Simulation summary

## CsKBaO₂ (P2₁2₁2₁)
HSE06+D3 results
volume: 24.4 Å³ per atom

## Rb₃₁Ga(BF₄)₂Br₂₄Cl₆ (R3m)
r2SCAN+rVV10 results
volume: 35.1 Å³ per atom

## Ta₃O (C2/m)
r2SCAN results
volume: 14.6 Å³ per atom

## Mg21Ti6O26 (Fm-3m)
r2SCAN results
volume: 9.6 Å³ per atom

## Ge5O(AsO4)6 (R-3c)
r2SCAN+rVV10 results
volume: 13.7 Å³ per atom

## Ba₂Be₂O₃Te (R32)
HSE06 results
volume: 21.2 Å³ per atom

## InSb3O6(PO4)2 (P1)
r2SCAN+rVV10 results
volume: 11.5 Å³ per atom

## Al₅Si₄C₄N₅ (Cmc2₁)
r2SCAN+rVV10 results
volume: 10.3 Å³ per atom

## Ac₃AlTe₆ (P2₁2₁2)
r2SCAN results
volume: 35.8 Å³ per atom

## SiS2 (C2/c)
r2SCAN results
volume: 24.2 Å³ per atom
lab value: SiS2 (I-42d): volume 21.34 Å³/atom (diffraction)

## CaTh2Sb3 (Immm)
r2SCAN results
volume: 32.6 Å³ per atom

## Y₂Sc₂O₄(OH)₂Se (Amm2)
vdW-DF-cx results
volume: 13.3 Å³ per atom

## rutile stannic oxide
r2SCAN+rVV10 results
volume: 12.0 Å³ per atom
lab value: volume 11.92 Å³/atom (diffraction)

## LiLa₂FeO₆ (R-3)
r2SCAN+U results
volume: 11.3 Å³ per atom

## Ir6BeGa4Al (P4mm)
LDA results
volume: 12.9 Å³ per atom

## Na2CeO3 (C2/c)
r2SCAN results
volume: 14.2 Å³ per atom

## NaSr₄GdYAl(BO₃)₆ (P1)
r2SCAN results
volume: 11.8 Å³ per atom

## orthorhombic chromium orthovanadate (Cmcm)
r2SCAN+U results
volume: 11.5 Å³ per atom
lab value: volume 11.38 Å³/atom (diffraction)

## MgCdZn₂Te₄ (I-42m)
r2SCAN+rVV10 results
volume: 31.0 Å³ per atom

## Ca3Co4Si4 (I-43m)
r2SCAN results
volume: 16.2 Å³ per atom

## SbSi3N3 (P63mc)
HSE06 results
volume: 14.9 Å³ per atom

## Ba₃VSe₅ (P-3c1)
r2SCAN+rVV10 results
volume: 27.6 Å³ per atom

## Na₂LiTi₃As₃ (P6₃/mcm)
r2SCAN results
volume: 17.5 Å³ per atom

## LiCu₆O₈F (R3m)
r2SCAN results
volume: 10.9 Å³ per atom

## ZnInGaSnN4 (P-421m)
r2SCAN results
volume: 13.5 Å³ per atom

## InAlS₃ (P31c)
r2SCAN+rVV10 results
volume: 22.6 Å³ per atom

## Ti₃O₂N₂ (Cmmm)
r2SCAN results
volume: 10.3 Å³ per atom

## Th₃CN₂ (P-3m1)
r2SCAN results
volume: 18.0 Å³ per atom

## Ge5S6 (F-43m)
HSE06 results
volume: 27.4 Å³ per atom

## magnesium sulphate (I4₁/a)
r2SCAN results
volume: 11.5 Å³ per atom
lab value: MgSO4 (Pnma): volume 11.35 Å³/atom (293 K, diffraction)

## Ni₄Al₂Ti₉O₂₅ (P2₁/m)
r2SCAN results
volume: 11.0 Å³ per atom

## Cu₄Te₅S (Pmmn)
r2SCAN results
volume: 23.4 Å³ per atom